Calculated properties

PBE+D3(BJ) run on SnGeSe4 [P-3m1] finished: formation enthalpy = -0.24 eV atom⁻¹
GGA-PBEsol run on HfZr2GeO8 [No. 166] finished: formation enthalpy = -2.93 eV atom⁻¹
PBE+D3(BJ) run on Sn2Ti2S7Se [No. 156] finished: formation enthalpy = -0.72 eV atom⁻¹
r²SCAN run on VTi2MoSi8 [P4/mmm] (remark: doubtful: it includes the strain energy of another functional's geometry) finished: formation enthalpy = -0.37 eV atom⁻¹
GGA-PBEsol run on ZnAg6Cl8 [No. 225] finished: formation enthalpy = -0.56 eV atom⁻¹
GGA-PBEsol run on Ta2VC3 [C2/c] finished: formation enthalpy = -0.59 eV atom⁻¹
GGA-PBE run on Hf6TaC7 [No. 12] finished: formation enthalpy = -0.98 eV atom⁻¹
PET-MAD-S 1.6 (machine-learned potential) run on AlBN2 [No. 187] (remark: doubtful: it includes the strain energy of another functional's geometry) finished: formation enthalpy = -0.55 eV atom⁻¹
PET-OMat-S (machine-learned potential) run on chalcopyrite CdSnP2 [No. 122] finished: formation enthalpy = -0.11 eV atom⁻¹ [lab value: formation enthalpy -89.8 kJ/mol]
MACE-MPA-0 (machine-learned potential) run on Y3GaN4 [No. 166] finished: formation enthalpy = -1.25 eV atom⁻¹
MACE-MPA-0 (machine-learned potential) run on Cd2Bi [No. 194] finished: formation enthalpy = 0.09 eV atom⁻¹
MACE-MPA-0 (machine-learned potential) run on ScAlN2 [P3m1] finished: formation enthalpy = -1.51 eV atom⁻¹
r²SCAN run on Mg2ZrTiO6 [No. 123] finished: formation enthalpy = -2.71 eV atom⁻¹
GGA-PBEsol run on Ag9In5 [No. 156] finished: formation enthalpy = 0.07 eV atom⁻¹
PET-OMat-S+D3(BJ) (machine-learned potential) run on WSSe [No. 164], P-3m1 chemical order, 14% hetero-pairs finished: formation enthalpy = -0.75 eV atom⁻¹
LDA run on B4P3N [No. 215] finished: formation enthalpy = -0.42 eV atom⁻¹
r2SCAN+rVV10 run on GeBi3SbTe7 [P3m1] finished: formation enthalpy = -0.20 eV atom⁻¹
MACE-MPA-0 (machine-learned potential) run on CuGaO2 [No. 99] (remark: doubtful: it includes the strain energy of another functional's geometry) finished: formation enthalpy = -0.92 eV atom⁻¹
r2SCAN+D3(BJ)-ATM run on MgTiO3 [No. 99] finished: formation enthalpy = -3.01 eV atom⁻¹ [lab value: MgTiO3 (R-3): formation enthalpy -1576.2 kJ/mol]
PBE+U run on GdIr4Sn12 [No. 204] finished: formation enthalpy = -0.18 eV atom⁻¹
GGA-PBEsol run on PtSi [No. 194] (remark: doubtful: it includes the strain energy of another functional's geometry) finished: formation enthalpy = -0.57 eV atom⁻¹ [lab value: PtSi (Pnma): formation enthalpy -120 kJ/mol (298.15 K)]
r²SCAN run on LaPd2Sb2 [P4/nmm] finished: formation enthalpy = -0.97 eV atom⁻¹
GGA-PBEsol run on Ga2Al2SiO8 [C2/m] finished: formation enthalpy = -2.53 eV atom⁻¹
r²SCAN run on ordered Ga0.5Al1.5O3 [No. 146] finished: formation enthalpy = -3.00 eV atom⁻¹
revTPSS run on PbSi5C3Ge3 [No. 156] (remark: doubtful: it includes the strain energy of another functional's geometry) finished: formation enthalpy = 0.43 eV atom⁻¹
GGA-PBE run on Li4InGe [No. 187] finished: formation enthalpy = -0.25 eV atom⁻¹
GGA-PBE run on Ba2FeNbO6 [No. 123] finished: formation enthalpy = -2.51 eV atom⁻¹
TPSS run on PbAl2HfO6 [No. 155] (remark: doubtful: it includes the strain energy of another functional's geometry) finished: formation enthalpy = -2.67 eV atom⁻¹
SevenNet-0 (machine-learned potential) run on ordered Si0.75Ge0.25O2 [No. 47] finished: formation enthalpy = -2.37 eV atom⁻¹
PET-OMat-S (machine-learned potential) run on Ti2HfCN2 [No. 139] finished: formation enthalpy = -1.47 eV atom⁻¹
rVV10 run on Ca3Ag3AsP2 [No. 189], P-62m chemical order, 44% hetero-pairs (remark: doubtful: it includes the strain energy of another functional's geometry) finished: formation enthalpy = -0.77 eV atom⁻¹
GGA-PBE run on In2GaAlSb4 [No. 42] finished: formation enthalpy = -0.13 eV atom⁻¹